We ran PBE on C15 Cu2Mg (at 20 GPa) and found that its V/N is 12.6 Å3/atom. Experiment gives Cu2Mg (Fd-3m) at ambient pressure a volume of 14.42 Å³/atom (diffraction).
When orthorhombic Zn2MgO3 [Cmc21] (ε_biax = -1.5% in the (001) plane) is calculated with LDA, the calculated Eg (direct) is 1.629 eV. Experiment gives Zn2MgO3 (alloy, P63mc) a band gap of 3.99 eV (film, optical transmission).
When monoclinic MgGeO3 [C2/m] is calculated with PBE, the unit-cell parameter a is 12.88 Å, the b is 3.067 Å, the cell length c is 5.845 Å, the mass density is 4.257 g cm⁻³, the average distance from each atom to its closest neighbor is 1.820 Å and the conventional unit cell angle β is 101.6 °. As measured, MgGeO3 (ilmenite, R-3) has a density of 4.97 g/cm³.
We ran PET-OMat-S (machine-learned potential) on orthorhombic Pb6Cr2Mo [C222] (remark: not the ground state) and found that its V/N is 24.7 Å3/atom.
We ran PBEsol on w-BN (remark: without LO-TO splitting) and found that its top zone-centre optical mode is 1117 cm-1. When BN (hexagonal, AA' stacking, P63/mmc) is measured, the highest zone-centre phonon is 1367 cm⁻¹ (infrared spectroscopy).
When RhNiCuAl3 [Amm2] is calculated with PET-OMat-S (machine-learned potential), the V/N is 13.0 Å3/atom.
We ran PBEsol on orthorhombic InAuSr4N2 [Amm2] and found that its maximum first-shell In–neighbour separation r_max is 2.870 Å.
We ran MACE-MPA-0 (machine-learned potential) on rhombohedral ZnHgSeTe [R3m] (under uniaxial strain of -2% in the [0001] direction) and found that its strain energy Es is 2.255 meV atom⁻¹ and its uniaxial stress σ (positive in tension) is -1.175 GPa.
We ran PBE on rhombohedral CaCN2 [R-3m] (ε_biax = +1% in the (0001) plane) and found that its effective mass of electrons is 0.62 m0.
We ran LDA on 6R-CaSi2 [R-3m] and found that its E_form is -0.46 eV per atom. Measurements on CaSi2 (R-3m) find a formation enthalpy of -151.04 kJ/mol.
We ran PBE on VPtSi [F-43m] (on the lattice of TaPtSi) and found that its magnetic moment is 0.33 Bohr magnetons per atom.
When cubic TaAlBa2O6 [Fm-3m] is calculated with TPSS, the effective mass of electrons is 0.82 m0.
We ran PBE on ScInGaN3 [P3m1] (+0.75% uniaxial strain along [1-100]) and found that its unit-cell parameter a is 3.445 Å, its cell length c is 8.344 Å, its mass density is 5.286 g cm⁻³, its average distance from each atom to its closest neighbor is 2.049 Å, its minimum first-shell coordination distance d_min of In is 2.139 Å and its maximum first-shell In–neighbour separation r_max is 2.193 Å.
When tetragonal Zn3MgO4 [I-42m] (biaxially strained by +3% in the (100) plane, cell otherwise fixed) is calculated with PBE, the average distance from each atom to its closest neighbor is 2.032 Å, the minimum first-shell coordination distance d_min of O is 2.028 Å and the maximum first-shell O–neighbour separation r_max is 2.043 Å.
When hexagonal Ca2SSe [P-6m2] is calculated with r²SCAN, the V/N is 30.0 Å3/atom.
When orthorhombic VNbN2 [Ama2] is calculated with MACE-MPA-0 (machine-learned potential), the E_form is -0.98 eV per atom.
We ran PBE on trigonal Hg2Cd4S3Se3 [P-3m1] and found that its E_form is -0.29 eV per atom.
When monoclinic Ge2STe [Pm] (ε_biax = +0.8% in the (100) plane) is calculated with HSE06, the calculated energy band gap is 0.43 eV.
We ran MACE-MPA-0 (machine-learned potential) on double perovskite CuSr2TeO6 (ε_biax = +0.8% in the (001) plane) and found that its strain energy Es is 0.589 meV atom⁻¹ and its mean in-plane stress σ∥ (positive = tensile) is 0.873 GPa.
We ran MACE-MPA-0 (machine-learned potential) on tetragonal CuAl2 [P4/mmm] and found that its V/N is 16.6 Å3/atom. Experiment gives CuAl2 (I4/mcm) a volume of 14.96 Å³/atom (diffraction).
We ran r²SCAN+D3(BJ) on monoclinic ZrSnSSe3 [Pm] (same cell size and shape as SnPtSSe3) and found that its average distance from each atom to its closest neighbor is 2.606 Å and its average Zr-site bond length (6 nearest neighbors) is 2.631 Å.
We ran PBEsol on rhombohedral HgSrTe2 [R-3m] and found that its mass density is 7.047 g cm⁻³, its average distance from each atom to its closest neighbor is 3.124 Å, its unit-cell parameter a is 4.517 Å, its cell length c is 21.75 Å and its average Sr-site bond length (6 nearest neighbors) is 3.290 Å.
We ran r²SCAN on hexagonal Ca3PBi [P-6m2] and found that its V/N is 36.5 Å3/atom.
When hexagonal ZrSSe [P63mc] (same cell size and shape as MoSSe) is calculated with LDA, the N(E) within ~0.2 eV of EF is 0.762 states/eV per atom.